Calculated properties

MoPO5 [P4/n] by revPBE → highest spin moment of any atom 0.798 μB
VCrBr6, atomically thin sheet by PBE → highest spin moment of any atom 2.797 μB
β-Mn2V2O7 [C2/m] by r2SCAN (remark: not the ground state) → highest spin moment of any atom 3.974 μB [experiment: Mn2V2O7 (alpha, triclinic, P-1): ordered moment = 5.19 μB (single crystal, for Mn, 4 K, single-crystal neutron diffraction refinement)]
Sc9Al6CN14 [C2/m] by PBEsol (remark: doubtful: the moment doesn't fit the electron count, so bands are partly filled on this k-mesh) → highest spin moment of any atom 0.140 μB
CdCl2-type CoCl2 [R-3m], sheet, 1 layer by PBE → highest spin moment of any atom 2.457 μB
Na2MnCl4 [Pbam], (010) surface, 12.0 Å film by PBE+U → highest spin moment of any atom 4.635 μB
MnNiZn2Te4 [Pmm2], biaxially strained by +2% in the (001) plane (tetragonal {001}) by r2SCAN (remark: doubtful: the moment doesn't fit the electron count, so bands are partly filled on this k-mesh) → highest spin moment of any atom 4.270 μB
CsErS4 [P4/nbm] by r2SCAN (remark: not the ground state) → highest spin moment of any atom 2.921 μB
K4BePAs [R3m], neutral P-on-Be antisite, 28-atom cell by PBE+D3 → highest spin moment of any atom 0.365 μB
Al4B24CN27 [P1] by LDA → highest spin moment of any atom 0.316 μB
sodium iron trifluoride (NaFeF3) [Cmcm] by r2SCAN+rVV10 → highest spin moment of any atom 3.476 μB [experiment: NaFeF3 (Pnma): ordered moment = 4.242 μB (for Fe, powder neutron diffraction)]
molysite (ferric chloride) [R-3], atomically thin sheet, 2 ML by rVV10 (remark: not the ground state) → highest spin moment of any atom 3.815 μB
β-bismuth monoiodide, tellurium incorporated on the iodine sublattice (site 2 of 2), 1 out of 12 by HSE06 → highest spin moment of any atom 0.101 μB
Ni6GaSi [P4/mmm] by PBEsol → highest spin moment of any atom 0.130 μB
cubic Rb2KFeF6 by PBE → highest spin moment of any atom 4.299 μB
KCrS2 [R-3m], (11-20) surface, 3.6 Å film by PBEsol → highest spin moment of any atom 2.662 μB
CeRuPO [P4/nmm], nitrogen incorporated on the oxygen sublattice, 25% N doping by HSE06 → highest spin moment of any atom 0.713 μB
AsVO4 [Cmcm] by revTPSS → highest spin moment of any atom 1.804 μB
Mn2CoAu (110) [P4/mmm], film thickness 4.2 Å by PBE (remark: not the ground state) → highest spin moment of any atom 3.586 μB
GaAlN2 [P3m1], C substituting for N (site 5 of 6), 5.56% C by PBE → highest spin moment of any atom 0.247 μB
MgCuO3 [R-3] by r2SCAN+D3(BJ) → highest spin moment of any atom 0.537 μB
perovskite yttrium chromite (001), film thickness 10.4 Å by PBEsol (remark: not the ground state) → highest spin moment of any atom 2.236 μB
TiVO3 [R-3] by PBE → highest spin moment of any atom 1.890 μB
VBrCl [Cm] by r2SCAN+D3(BJ) → highest spin moment of any atom 2.422 μB
Cr2BrCl5, atomically thin sheet by PBE → highest spin moment of any atom 3.110 μB
TiSn2Se6 [P-3m1], indium incorporated on the tin sublattice, 1 out of 8 by optB88-vdW → highest spin moment of any atom 0.092 μB
ilmenite-type nickel(II) titanate by AM05 → highest spin moment of any atom 1.486 μB [experiment: ordered moment = 2.2 μB (trigonal, for Ni, 4.2 K)]
Na2CuF4 [P21/c] by PBEsol → highest spin moment of any atom 0.700 μB
Pb6SSe3Te2 [P3m1], indium incorporated on the lead sublattice (site 6 of 6), 1 out of 18 by r2SCAN → highest spin moment of any atom 0.221 μB
FePt2Hg (110) [P4/mmm], film thickness 8.1 Å by PBE (remark: doubtful: differences from other cells or methods may come from unequal k-meshes, smearings or other settings) → highest spin moment of any atom 3.173 μB
Bi2FeAlO6 [R3] by r2SCAN (remark: not the ground state) → highest spin moment of any atom 4.095 μB
magnesium germanium nitride (MgGeN2) [R3m], carbon incorporated on the nitrogen sublattice (next to 1 Ge), 1 out of 32 by HSE06 → highest spin moment of any atom 0.702 μB